Calculated properties

## SrPbCdO₂ICl (space group Cm, no. 8)
RS-DDH results
calculated Eg: 4.33 eV

## ordered Cd₀.₅Zn₀.₅Se₀.₅Te₀.₅ (space group P3m1, no. 156)
DFT-HSE06 results
formation energy: -0.66 eV per atom

## Lu₂BiAsO₈ (space group C2, no. 5), +2.4% biaxial strain in (001), no Poisson relaxation
r2SCAN+rVV10 results
elastic strain energy: 14.33 meV atom⁻¹
average of the two in-plane principal stresses (tension taken as positive): 7.516 GPa

## corundum-type gallium(III) oxide, +3% strain applied along the [11̄00] axis
DFT-PBEsol results
softest optical mode frequency at q = 0 (negative if unstable): 146.1 cm⁻¹
mean high-frequency relative permittivity: 4.505
zero-frequency electronic refractive index (directional average): 2.122
experimental value: Ga2O3 (R-3c): refractive index 2.01 (film, 269 nm, at 633 nm, spectroscopic ellipsometry); unstrained Ga2O3 (α, corundum, R-3c): electronic permittivity 3.69

## CuAu-ordered Ga2AsP (space group P-4m2), 1 + 1 superlattice
MN12-SX results
calculated Eg: 1.86 eV
experimental value: Ga2AsP (alloy, F-43m): band gap 2.0 eV (300 K)

## Ba3SrZn2P2Sb2 (space group Pm)
DFT-PBEsol results
softest optical mode frequency at q = 0 (negative if unstable): 45.11 cm⁻¹

## NbW₃ (space group Fm3̄m, no. 225)
mBEEF results
formation energy: -0.08 eV per atom

## LiRbHgTe (space group F4̄3m, no. 216)
SevenNet-0+D3(BJ) (machine-learned potential) results
volume: 31.3 Å³ per atom

## vanadium tetraphosphide (space group C2/c, no. 15), -0.8% (100) biaxial strain
PET-OMat-S (machine-learned potential) results
volume: 15.6 Å³ per atom

## ordered LiIn₀.₅Ga₀.₅Se₀.₅Te₁.₅ (space group P1, no. 1), at p = 6 GPa
DFT-PBEsol results
softest optical mode frequency at q = 0 (negative if unstable): 45.34 cm⁻¹

## Mg3Mn3Se4Te2 (space group P3m1)
DFT-PBEsol results
remark: not the ground state; without LO-TO splitting
highest-frequency Γ mode without LO–TO splitting: 288 cm⁻¹

## Hf₄PtPd (space group P4/mmm, no. 123)
DFT-PBEsol results
elastic constant C33: 183.8 GPa
elastic constant C44: 86.38 GPa
orientationally averaged unscreened plasma frequency: 4.851 eV
intraband plasma energy for polarisation parallel to the basal plane: 5.042 eV
Drude ħω_p (c-axis component): 4.446 eV
direction-averaged ρλ: 12.48 10⁻¹⁶ Ω m²

## ordered Mg₀.₂Cd₀.₆Hg₀.₂Te (space group R3m, no. 160)
DFT-r2SCAN results
effective mass of electrons: 0.08 m_e

## WMoAl2 (space group Pmmm)
optPBE-vdW results
volume: 15.6 Å³ per atom

## InGa4Bi5 (space group I-4m2)
DFT-HSE06 results
remark: without LO-TO splitting
highest-frequency Γ mode without LO–TO splitting: 194 cm⁻¹

## magnesium metatitanate (space group Pnma, no. 62), using the MgSiO₃ cell parameters
DFT-HSE06 results
calculated minimum direct band gap: 4.248 eV
experimental value: unstrained MgTiO3 (R-3): band gap 3.7 eV (298 K)

## FeZn2Cu (space group P4/mmm)
PET-OMat-S (machine-learned potential) results
volume: 12.8 Å³ per atom

## FeNi₃ (space group I4/mmm, no. 139), using the FePd₃ cell parameters
DFT-PBEsol results
remark: without LO-TO splitting
highest-frequency Γ mode without LO–TO splitting: 132 cm⁻¹

## TaPt (space group P4/mmm, no. 123)
DFT-r2SCAN results
basal-plane ρλ: 8.429 10⁻¹⁶ Ω m²
product of resistivity and electron mean free path along the c direction: 9.916 10⁻¹⁶ Ω m²

## Hf₂RhCu₃ (space group P4mm, no. 99)
AM05 results
DOS within ~0.2 eV of EF: 0.500 states/eV per atom

## Mg3Sn2ZnO6 (space group Pm)
DFT (LDA) results
calculated minimum direct band gap: 1.860 eV

## NaTbO₂ (space group I4₁/amd, no. 141), -0.5% (001) biaxial strain
HISS results
calculated Eg: 5.84 eV

## ScMoN₃ (space group Ama2, no. 40)
rev-vdW-DF2 results
remark: doubtful: it includes the strain energy of another functional's geometry
formation energy: -1.01 eV per atom

## RaNiBr₆ (space group R3̄m, no. 166)
DFT-PBEsol results
DOS within ~0.2 eV of EF: 0.411 states/eV per atom

## MgCd2S3 (space group Immm)
DFT-r2SCAN results
volume: 19.5 Å³ per atom

## Ca2CdSeO6 (space group R-3)
DFT-HSE06 results
θD^el: 441.9 K

## ScInS₂ (space group R3m, no. 160)
PET-OMAD-S (machine-learned potential) results
softest optical mode frequency at q = 0 (negative if unstable): 49.31 cm⁻¹

## Zr4AlAsN2 (space group P-6m2), on the lattice of Ti4AlAsN2
DFT (LDA) results
DOS within ~0.2 eV of EF: 0.293 states/eV per atom

## YGeTe (space group P4/nmm, no. 129)
PET-MAD-S 1.6 (machine-learned potential) results
bulk modulus: 57 GPa

## CsVTe₂ (space group C2/c, no. 15)
PET-OMat-S (machine-learned potential) results
Hill-averaged shear modulus GH: 4.17 GPa
Young's modulus (Voigt–Reuss–Hill average): 10.76 GPa
νH: 0.290
longitudinal wave velocity of the polycrystalline aggregate: 1.799 km/s
polycrystalline shear wave velocity: 0.979 km/s
θD^el: 93.63 K

## Au₈SF₆ (space group R3̄, no. 148)
PET-MAD-S 1.6 (machine-learned potential) results
volume: 16.4 Å³ per atom

## ordered In₀.₅Ga₀.₅BN₂ (space group Amm2, no. 38), +2.4% strain applied along the [010] axis
r2SCAN+D3(BJ)-ATM results
calculated minimum direct band gap: 2.171 eV